Simulation summary

compound, symmetry, case, theory, remark, result, measured
AgPS, Pnma, "Te substituting for S, 1 in 8", HSE06, -, substitution energy E_sub 0.75 eV, -
monoclinic IrAg2Zn5 intermetallic, No. 12, "neutral Ir vacancy, vs. pure elements, 32 atoms/cell", PET-OMat-S (machine-learned potential), -, E_form 1.05 eV, -
tetragonal MnPt4Ni5 intermetallic, No. 83, -, PBEsol, -, frequency of the lowest Γ-point optical mode (negative values denote imaginary frequencies) 106.9 1/cm, -
monoclinic Sn5Ge2Si5, No. 6, -, SevenNet-l3i5 (machine-learned potential), -, formation enthalpy 0.13 eV per atom, -
orthorhombic lanthanum platinum aluminum silicide La2Pt4AlSi3, No. 21, "Pb replacing Si (4-fold site), 1 out of 9", HSE06, -, substitution energy E_sub 1.37 eV, -
triclinic barium lanthanum ruthenium oxide Ba2LaRuO6, No. 2, -, TM, not the ground state, maximum site-projected spin moment 1.998 μ_B, "ordered moment = 1.96 μB (powder, for Ru, neutron diffraction)"
CuSiO3, Pmma, "P substituting for Si, 12.5% P", rev-vdW-DF2, not the ground state, calculated largest gap near E_F 1.339 eV; calculated gap between the highest occupied and lowest unoccupied levels 0.000 eV, "undoped CuSiO3 (dehydrated dioptase, R-3): band gap = 3.52 eV (powder, 300 K, UV-VIS reflectance)"
CaZrNb2O8, I-4m2, -, PBEsol, -, formation enthalpy -2.94 eV per atom, -
rhombohedral BeZn4S3Te2 (11-20), No. 160, 3.9 Å thin film, HSE06, -, surface energy γ 0.11 J m⁻², -
cubic ZrV4Mo intermetallic, No. 216, "Nb replacing vanadium, 1 out of 16", PBEsol, -, substitution energy E_sub 0.30 eV, -
FeSeS, P213, "neutral H interstitial, 24-atom cell, from the pure elements", AM05, doubtful: it includes the strain energy of another functional's geometry, E_form 1.04 eV, -
scheelite-type SrMoO4, No. 88, "Y replacing Mo, 25% Y-doped", PBEsol, -, total spin moment m_s of the cell 3 μ_B; maximum site-projected spin moment 0.498 μ_B, -
AgZn2AlSe4, I-42m, "(100) surface, 14.4 Å film", vdW-DF-cx, -, CBM depth below vacuum 4.66 eV, -
tetragonal SnGe4Si (100), No. 119, 6.1 Å thick hydrogen-passivated film, r2SCAN, -, E_surf with the bulk solid and H2 molecules as reference states 0.305 J m⁻², -
tetragonal yttrium niobium iridium silicide Y2NbIr4Si3, No. 115, -, BEEF-vdW, -, electronic density of states near the Fermi level (within about 0.4 eV) 0.576 states/eV per atom, -
hexagonal GdPdSn intermetallic, No. 189, -, HSE06, -, calculated VBM–CBM gap 0.00 eV, -
hexagonal Nb4AlSiC2, No. 187, "As replacing Si, 1 out of 4", r²SCAN+SOC, -, electronic density of states near the Fermi level (within about 0.4 eV) 0.342 states/eV per atom, -
monoclinic Zr8C4O3, No. 12, "neutral O vacancy (site 1 of 2), vs. pure elements, 30 atoms/cell", r²SCAN+D3(BJ)-ATM, -, E_form 5.35 eV, -
Fe2Co3Ni2 intermetallic, -, "(100) slab, thickness: approx. 8 Å, indexing: ordered cell, substitution: Mn for outermost Fe", N12, -, electron work function 3.60 eV, -
ScCuSnS3, Cmc21, "(110) surface, 10.8 Å film", TM, -, CBM depth below vacuum 3.67 eV, -
Sc10Ga3Sb3, P-62m, "neutral Sc-on-Ga antisite, 32-atom cell", r²SCAN+SOC, -, electronic density of states near the Fermi level (within about 0.4 eV) 0.809 states/eV per atom, -
trigonal Cd8SeTe7, No. 156, "Bi replacing Te (site 1 of 7), 1 out of 21", r2SCAN, "doubtful: the moment doesn't fit the electron count, so bands are partly filled on this k-mesh", total spin moment m_s of the cell 0.556 μ_B; maximum site-projected spin moment 0.150 μ_B, -
orthorhombic LaZnAl intermetallic, No. 62, "(110) slab, 7.9 Å thin film", r2SCAN, -, electronic density of states near the Fermi level (within about 0.2 eV) 0.689 states/eV per atom, -
orthorhombic Sc5Si2Sb, No. 69, "Ti replacing Sc (9-fold site), 1 out of 20", PBEsol, -, electronic density of states near the Fermi level (within about 0.4 eV) 1.146 states/eV per atom; spin polarisation of the electronic states near the Fermi level 7.41 %; total spin moment m_s of the cell 7.501 μ_B; maximum site-projected spin moment 0.666 μ_B, -
hexagonal Ta2IrAl3 intermetallic, No. 194, -, PBEsol, -, electronic density of states near the Fermi level (within about 0.4 eV) 0.518 states/eV per atom, -
monoclinic InTaO4, -, "H replacing O (next to 1 In and 2 Ta), 3.12% H-doped", PBEsol, -, total spin moment m_s of the cell 1 μ_B; maximum site-projected spin moment 0.123 μ_B, -
tetragonal gold copper germanide Au3Cu2Ge (110), No. 123, 4.4 Å thin film, PBEsol, -, calculated VBM–CBM gap 0.00 eV, -
tetragonal CrIr5 intermetallic, No. 123, -, PBEsol, -, bulk elastic modulus 369 GPa, -
1T-HfS2, No. 164, "Gd replacing Hf, 1 out of 9", r²SCAN+D3(BJ), doubtful, total spin moment m_s of the cell 6.915 μ_B; maximum site-projected spin moment 6.754 μ_B, -
monoclinic cadmium indium gallium oxide CdInGaO4, No. 8, "neutral In vacancy (6-fold site), simulation box of 28 atoms", SCAN, -, total spin moment m_s of the cell 3 μ_B; maximum site-projected spin moment 0.481 μ_B, -
monoclinic MgHg4SSe4, No. 8, -, r2SCAN, -, volume per atom 28.3 Å³ per atom, -
tetragonal Y2Pd2Al intermetallic, No. 127, "(101) slab, 11.7 Å thin film", r2SCAN, -, mean distance to the closest neighbouring atom 2.727 Å; geometric slab thickness excluding atomic radii 10.87 Å; min. internuclear distance 2.496 Å, -